NiFe (Pm-3m) / DFT (r2SCAN) / net magnetic moment: 1.87 μB/atom; vs experiment: Fe0.5Ni0.5 (alloy, Fm-3m): saturation moment per atom 1.65 μB (magnetisation)
FePd2PtNi4 (P4mm) / DFT (PBE) / net magnetic moment: 0.83 μB/atom
CePtGa3 (I-4m2) / LAK / net magnetic moment: 0.18 μB/atom
Sc2SbFeO6 (Cm) / DFT (PBEsol) / net magnetic moment: 0.50 μB/atom
BaSr2V6O15 (C2) / PBE+U / net magnetic moment: 0.00 μB/atom
Bh CoPt (P-6m2) / DFT (r2SCAN) / net magnetic moment: 1.15 μB/atom; vs experiment: CoPt (L1_0, P4/mmm): saturation moment per atom 0.95 μB (sample only partially ordered, neutron diffraction)
Pb2HfRuO6 (Fm-3m), +2.25% uniaxial deformation along [110] / DFT (PBEsol) / net magnetic moment: 0.20 μB/atom
γ-nickel / DFT (LDA) / net magnetic moment: 0.63 μB/atom; vs experiment: saturation moment per atom 0.61 μB (fcc)
FeNiCl4 (Cmmm) / optB88-vdW / net magnetic moment: 0.38 μB/atom
Ti4FeIr2Co (R-3m) / RPBE / net magnetic moment: 0.29 μB/atom
CaPbCrNbO6 (F-43m) / PBE0 / net magnetic moment: 0.30 μB/atom
CoZn (P-6m2), +2.25% biaxial strain parallel to (0001) / DFT (PBEsol) / net magnetic moment: 0.63 μB/atom
NiO (nickel oxide), two-dimensional structure, +2.4% in-plane uniaxial strain perpendicular to the shortest lattice vector / DFT (PBEsol) / net magnetic moment: 0.54 μB/atom
MgMnSe2 (P-4m2), at 1.5 GPa / DFT (r2SCAN) / net magnetic moment: 0.00 μB/atom
W2V2S7Se (Pm) / r²SCAN+rVV10 / net magnetic moment: 0.15 μB/atom
FeNiO2 (Fd-3m) / DFT (PBE) (remark: not the ground state) / net magnetic moment: 1.06 μB/atom
Ni4PbO8 (R-3m) / PBE+U / net magnetic moment: 0.15 μB/atom
TiNiAl2 (I4/mmm), +3% uniaxial deformation along [001] / DFT (r2SCAN) / net magnetic moment: 0.46 μB/atom
CuSnF6 (R-3) / DFT (PBEsol) / net magnetic moment: 0.12 μB/atom
Fe3Co4PtPd4 (Pmm2), -1.5% biaxial strain parallel to (010) / DFT (PBEsol) / net magnetic moment: 1.44 μB/atom
Mn2Co4GaPb (R-3m) / DFT (PBE) / net magnetic moment: 1.15 μB/atom
BaMnSb2 (I4/mmm), +1.5% uniaxial deformation along [110] / hybrid DFT (HSE06) / net magnetic moment: 0.00 μB/atom
Fe6PtNi (P4/mmm) / WC / net magnetic moment: 2.09 μB/atom
TiV3O8 (Cm), -2.4% biaxial strain parallel to (001) / DFT (LDA) / net magnetic moment: 0.25 μB/atom